{"compound": "wurtzite magnesia", "space_group": "P63mc, no. 186", "system": "[11-20]–[1-100] shear strain: +3%", "method": "DFT-PBEsol", "calculated direct band gap [eV]": 3.365, "lab value": "unstrained MgO (magnesia, Fm-3m): band gap 7.8 eV"}
{"compound": "Sn2Pb2P2IBr", "system": "free-standing 2D crystal", "method": "HSE06+D3(BJ)", "calculated direct band gap [eV]": 1.254}
{"compound": "KSnSb", "space_group": "P63mc", "method": "GW (G0W0 from PBE)", "calculated direct band gap [eV]": 0.463}
{"compound": "cubic Cs3AlF6", "space_group": "Fm-3m", "system": "+1% uniaxial strain along [110]", "method": "PBE0@PBE", "calculated direct band gap [eV]": 9.591}
{"compound": "GeSiO4", "space_group": "Cmmm, no. 65", "method": "mBJ", "calculated direct band gap [eV]": 4.776}
{"compound": "WMoTe4", "space_group": "P-3m1, no. 164", "system": "(0001) plane strained biaxially by -0.8%", "method": "rev-vdW-DF2", "calculated direct band gap [eV]": 0.982}
{"compound": "antifluorite disodium oxide", "method": "HSE06@PBE", "calculated direct band gap [eV]": 3.366}
{"compound": "Ba2ZnBi2", "space_group": "Ibam, no. 72", "system": "(010)-plane biaxial strain: +3%, cell clamped out of plane", "method": "DFT-PBE", "remark": "doubtful: the gap is so narrow that the bands may be crossed or inverted", "calculated direct band gap [eV]": 0.288}
{"compound": "bismuth selenide bromide", "space_group": "Pnma, no. 62", "system": "uniaxial strain ∥ [100]: +1.6%, transverse dimensions constant", "method": "PBE+D3(BJ)", "calculated direct band gap [eV]": 1.635, "lab value": "BiSeBr (Pnma): smallest direct gap 1.54 eV (film, room-temperature photoluminescence peak)"}
{"compound": "monoclinic zirconium oxide", "system": "(001)-plane biaxial strain: +3%, cell clamped out of plane", "method": "DFT-PBE", "calculated direct band gap [eV]": 3.644, "lab value": "unstrained ZrO2 (monoclinic, P21/c): smallest direct gap 5.3 eV (electron energy loss spectroscopy)"}
{"compound": "Ge4SSe3", "space_group": "Pm", "method": "HSE06@PBE", "calculated direct band gap [eV]": 1.528}
{"compound": "NbVO5", "space_group": "Cm, no. 8", "system": "(001)-plane biaxial strain: -3.6%, cell clamped out of plane", "method": "mBJ", "calculated direct band gap [eV]": 2.804}